Calculated properties

## CuAl2-type AgIn2, neutral interstitial N atom, cell size N_atoms = 24
PBE results
largest displacement magnitude among host-lattice atoms: 0.300 Å

## Cu3Sn [Pmmn], (100) surface, 6.5 Å film
PBEsol results
calculated Eg: 0.00 eV
measured: bulk Cu3Sn (Cmcm): band gap 0 eV (metallic, no gap)

## TiIrSi2, (010)-cut slab, ca. 9 Å thick, in the ordered crystal's own setting, outermost Si sites occupied by Ge
r²SCAN results
WF: 4.61 eV

## Ba3N [P63/mcm]
rSCAN results
DOS near EF (about ±0.4 eV): 0.775 states/eV per atom

## NaSi2N3 (110) [Cmc21], film 14.3 angstroms in thickness
HSE06@PBE results
EA: 1.01 eV

## LiAg3C2O6 [P1]
SevenNet-0 (machine-learned potential) results
bulk elastic modulus: 33 GPa

## SrGa2 [P6/mmm], K dopant on a Sr site, site fraction 1/8
PBEsol results
DOS near EF (about ±0.4 eV): 0.475 states/eV per atom

## zincblende InP (110), film 6.2 angstroms in thickness
HSE06@PBE results
EA: 4.44 eV
measured: electron affinity 4.4 eV ((110) face, derived from the photoelectric threshold)

## ordered ZrSnS2Te1.5Se0.5, nanosheet
PBEsol results
mean distance to the closest neighbouring atom: 2.635 Å
geometric thickness (center to center of the outermost atoms): 3.322 Å
lattice constant a: 7.447 Å
lattice constant b: 13.48 Å
avg. distance from Se to its 3 NNs: 2.728 Å
avg. distance from Te to its 3 NNs: 2.939 Å

## anti-rutile Ti2N (100), film 12.4 angstroms in thickness
LDA results
DOS near EF (about ±0.2 eV): 0.893 states/eV per atom

## SnO [Pmn21], nanosheet, thickness of 4 layers
r2SCAN+rVV10 results
ionization potential (IP): 5.21 eV
measured: SnO (P4/nmm): ionisation energy 4.65 eV (film, p-type, measured in air, photoelectron spectroscopy in air)

## Au4Ag [C2/m]
PBE results
DOS near EF (about ±0.2 eV): 0.274 states/eV per atom

## Zr4CAs4 (100) [I4/mmm], film 4.6 angstroms in thickness
PBEsol results
specific surface energy: 0.69 J/m²

## GaBP2 [P3m1], (11-20) surface, 8.8 Å film
PBE results
mean distance to the closest neighbouring atom: 2.050 Å
vertical distance between the film's topmost and bottommost nuclei: 7.775 Å
minimum atomic pair distance r_min: 1.906 Å

## rocksalt ZnO, Mg dopant on a Zn site, site fraction 1/16
PBE results
substitution energy E_sub: -2.91 eV

## CuGa2SiN4 (11-20) [P-6m2], film 6.4 angstroms in thickness
PET-OMAD-S (machine-learned potential) results
specific surface energy: 1.83 J/m²

## ScCuS2 (11-20) [P3m1], film 9.3 angstroms in thickness
LAK results
remark: doubtful: it includes the strain energy of another functional's geometry
specific surface energy: 0.71 J/m²

## FeCo2Pt3 (110) [P4/mmm], film 5.6 angstroms in thickness
PBEsol results
DOS near EF (about ±0.2 eV): 1.392 states/eV per atom
DOS spin polarization near EF: -62.30 %
largest atomic spin magnetic moment: 3.160 μB

## TiAl [P-3m1]
PBEsol results
calculated Eg: 0.00 eV
measured: TiAl (P4/mmm): band gap 0 eV (metallic, no gap)

## rocksalt KCl (110), film 13.5 angstroms in thickness
SCAN results
remark: doubtful: it includes the strain energy of another functional's geometry
specific surface energy: 0.31 J/m²
measured: KCl (Fm-3m): mean surface energy 0.11 J/m² (298 K)

## PtNi2 [Immm]
MEAM (force field) results
V/N: 12.3 Å^3/atom

## InAu2Bi [P-6m2]
PET-OMAD-S (machine-learned potential) results
C44: 20.67 GPa
νH: 0.402

## monoclinic Ga2S3 [Cc]
LDA results
calculated Eg: 1.66 eV
measured: band gap 3.05 eV (monoclinic, single crystal, 300 K, thermoreflectance)

## InAl4Sb5 [Imm2]
PET-OMat-S (machine-learned potential) results
Hill shear modulus: 25.25 GPa
VRH-averaged elastic modulus E: 63.86 GPa
νH: 0.265
calculated Vickers hardness (empirical relation): 3.812 GPa
aggregate compressional wave velocity VP: 4.234 km/s
isotropic aggregate VS: 2.395 km/s